Calculated properties

TeSe₂ (space group No. 1)
functional: r2SCAN+rVV10
volume per atom: 29.1 Å³/atom

K₂SnCl₄F₂ (space group No. 12)
functional: r2SCAN+rVV10
volume per atom: 23.7 Å³/atom

Ag₃Sn (space group No. 25)
functional: DFT (r2SCAN)
volume per atom: 19.1 Å³/atom
experiment: Ag3Sn (Pmmn): volume 18.49 Å³/atom (diffraction)

V₆MoRh₅ (space group No. 10)
functional: DFT (r2SCAN)
volume per atom: 13.7 Å³/atom

Mg2In6Ga (space group C2/m)
functional: DFT (r2SCAN)
volume per atom: 24.4 Å³/atom

C₈H₁₈O₁₂U (space group No. 2)
functional: r2SCAN+rVV10
volume per atom: 9.2 Å³/atom
experiment: volume 10.12 Å³/atom (293 K, diffraction)

NiPS (space group Pbcn)
functional: r2SCAN+rVV10
volume per atom: 15.6 Å³/atom
experiment: NiPS (P213): volume 14.16 Å³/atom (diffraction)

Cs4AgAuI2 (space group P2/m)
functional: r2SCAN+rVV10
volume per atom: 52.6 Å³/atom

Ca₂Al (space group No. 12)
functional: DFT (r2SCAN)
volume per atom: 34.6 Å³/atom

Ni₅As (space group No. 12)
functional: DFT (r2SCAN)
volume per atom: 10.9 Å³/atom

Bi3GaSb2O11 (space group Pc)
functional: DFT (r2SCAN)
volume per atom: 12.7 Å³/atom

RhPtIn₂ (space group No. 123)
functional: DFT (r2SCAN)
volume per atom: 17.0 Å³/atom